Computed values

We ran r²SCAN on the (001) surface of SiGe (space group C2/m) (20.1 Å thick hydrogen-passivated film) and found that its ionization potential (IP) is 4.75 eV.

We ran r²SCAN on the (001) surface of PdTe2 (space group Pa-3) (t_film = 13.5 Å) (remark: doubtful: the k-mesh, or the interpolation on it, may be too coarse) and found that its electron work function is 4.64 eV.

We ran PBEsol on Hf4Zr2C5N (space group Cm) and found that its D(E) averaged from about 0.4 eV below to about 0.4 eV above EF is 0.162 states/eV per atom and its energy of mixing ΔE_mix (reference states: Hf2ZrN3 and Hf2ZrC3, both in space group C2/m) is -31.32 meV atom⁻¹.

We ran rev-vdW-DF2 on a 2D slab of CoTe2 (space group P-3m1) (number of layers: 3) and found that its electron work function is 5.09 eV.

Experimentally, bulk AlSb (F-43m) has a band gap of 1.6 eV (300 K). We ran PBEsol on the (110) surface of AlSb (t_film = 8.7 Å) and found that its computed Eg is 0.66 eV.

We ran PBE on the (11-20) surface of PtSeTe (space group P3m1) (t_film = 5.9 Å) and found that its electron work function is 5.05 eV.

In experiments on MgTe (F-43m), a = 6.42 Å (zincblende). In experiments on MgTe (phase not stated), the density is 3.86 g/cm³ (hexagonal). We ran PBE on B3 MgTe and found that its a-axis lattice constant is 6.502 Å, its density ρ is 3.671 g/cm3, its ⟨dNN⟩ is 2.815 Å and its min. internuclear distance is 2.815 Å.

We ran PBEsol on the (0001) surface of hexagonal La2O3 (t_film = 18.1 Å) and found that its ⟨dNN⟩ is 2.413 Å, its slab thickness between the outermost nuclei is 16.24 Å and its min. internuclear distance is 2.333 Å.

Experimentally, Au (fcc, Fm-3m) has a work function of 5.26 eV (single crystal, (111) face). We ran PBE+D3(BJ) on the (111) surface of Au (space group Im-3m) (16.2 Å film) and found that its electron work function is 5.01 eV.

We ran PBE on a neutral Zn vacancy (VZn) in CdZnTe2 (space group R3m) (28-atom supercell, referenced to the pure elements) and found that its defect formation energy is 2.35 eV.

When Sn replacing Bi (SnBi) (8-fold site) in Bi2SO5 (space group Aem2) (substitution level 1/8) is calculated with r2SCAN+D3(BJ)-ATM (remark: doubtful: it includes the strain energy of another functional's geometry), the substitutional energy is 0.64 eV.

We ran PBE on Ni3Sn2Sb2 (space group C2/m) and found that its mean atomic volume is 18.6 Å³ per atom.

Experiment gives IrSn4 (I41/acd) a band gap of 0 eV (a metal, no gap). We ran r²SCAN on IrSn4 (space group Ccce) and found that its computed Eg is 0.00 eV.

When the (111) surface of fluorite-type CoSi2 (space group Fm-3m) (9.2 Å film) is calculated with LDA (remark: doubtful: it includes the strain energy of another functional's geometry), the surface energy is 1.85 J/m^2.

When GeSiO4 (space group I41md) is calculated with PBE, the computed direct gap Eg,dir is 3.069 eV.

We ran r2SCAN+D3(BJ) on S replacing Te (STe) in In3GaTeSe3 (space group P3m1) (substitution level 1/4) and found that its substitutional energy is -0.92 eV.

When neutral interstitial Ti (Ti(i)) in HfZr2TiO8 (space group P-42m) (24-atom supercell, referenced to the pure elements) is calculated with PBE (remark: doubtful: it includes the strain energy of another functional's geometry), the defect formation energy is 2.01 eV.

We ran PBEsol on Zn replacing Fe (ZnFe) (next to 8 Fe) in Fe7Co (space group Im-3m) (3.57% Zn-doped) and found that its a-axis lattice constant is 5.607 Å, its mean dopant–neighbour distance over the 8 closest atoms is 2.458 Å and its volume change per atom is 0.531 %.

We ran LDA on Sr2HfSnO6 (space group I4/m) and found that its a-axis lattice constant is 5.638 Å, its unit cell dimension c is 8.158 Å, its density ρ is 7.280 g/cm3, its ⟨dNN⟩ is 2.143 Å and its min. internuclear distance is 2.037 Å.

In experiments on HfTiO4 (orthorhombic, Pbcn), the optical gap is 3.42 eV (nanostructure, nanocrystalline sputtered film, allowed indirect transition, optical transmission). When the (100) surface of HfTiO4 (space group Pmn21) (t_film = 5.8 Å) is calculated with HSE06, the computed Eg is 5.78 eV.

When the (010) surface of CaZrSi2 (space group Amm2) (t_film = 8.2 Å) is calculated with PBE, the ⟨dNN⟩ is 2.640 Å, the slab thickness between the outermost nuclei is 6.841 Å and the min. internuclear distance is 2.392 Å.

We ran PBEsol on Co replacing Fe (CoFe) (next to 6 Al, 6 Cu and 2 Fe) in Fe3Cu3Al2 (space group R-3m) (16.7% Co-doped) and found that its D(E) averaged from about 0.4 eV below to about 0.4 eV above EF is 0.797 states/eV per atom, its spin polarization near the Fermi level is -48.11 %, its total magnetization of the cell is 11.47 μ_B and its largest atomic spin magnetic moment is 2.420 μ_B.

We ran HSE06 on a 2D slab of Zn2PI (remark: doubtful) and found that its ionization potential (IP) is 4.55 eV.

As measured, GaN (P63mc) has a formation enthalpy of -130 kJ/mol (a quantity whose measured values have been debated). When wurtzite GaN (space group P63mc) is calculated with PBEsol+D3, the E_f is -0.59 eV atom⁻¹.

When a 2D slab of MgZnAsCl (space group P3m1) (number of layers: 2) is calculated with LDA (remark: doubtful), the electron work function is 3.08 eV.

When a neutral Cd vacancy (VCd) in α-CdSO4 (space group Pmn21) (24-atom supercell) is calculated with PBE+D3(BJ), the total magnetization of the cell is 1.999 μ_B and the largest atomic spin magnetic moment is 0.295 μ_B.

When Mo3ReS8 (space group Pmm2) is calculated with GFN1-xTB (tight binding) (remark: doubtful: it relaxed to a cell whose proportions differ from the given one's by over 8%), the D(E) averaged from about 0.4 eV below to about 0.4 eV above EF is 0.280 states/eV per atom.

We ran PBE on Hf replacing Ti (HfTi) (site 2 of 2) in Ti3TaSi8 (space group C222) (substitution level 1/6) and found that its D(E) averaged from about 0.4 eV below to about 0.4 eV above EF is 0.281 states/eV per atom.

When Rb2Au2I5Cl (space group Cm) is calculated with PET-OMat-S+D3(BJ) (machine-learned potential), the mean atomic volume is 37.8 Å³ per atom.

When the (101) surface of HfWO4 (space group P4/mmm) (t_film = 5.7 Å) is calculated with PBEsol, the ⟨dNN⟩ is 2.082 Å, the slab thickness between the outermost nuclei is 4.334 Å and the min. internuclear distance is 2.017 Å.

We ran PBEsol on the (110) surface of PtAgCu2 (space group Pmm2) (t_film = 8.8 Å) and found that its electron work function is 5.02 eV.

We ran PBEsol on the (11-20) surface of MgCd2ZnS4 (space group P3m1) (t_film = 8.0 Å) and found that its surface energy is 0.42 J/m^2.